{"formula": "GaAlO3", "sg": "R3c", "case": "at 10 GPa", "xc": "HSE06@PBE", "calculated minimum vertical band gap [eV]": 6.248, "experiment": "GaAlO3 (alloy, R-3c): band gap = 6.45 eV (film, XPS energy-loss onset)"}
{"formula": "SiO2", "sg": "P3121", "case": "+3.6% biaxial strain in the (0001) plane", "xc": "LDA", "calculated minimum vertical band gap [eV]": 5.883, "experiment": "unstrained SiO2 (P42/mnm): optical gap = 8.75 eV (single crystal, 290 K, optical absorption threshold)"}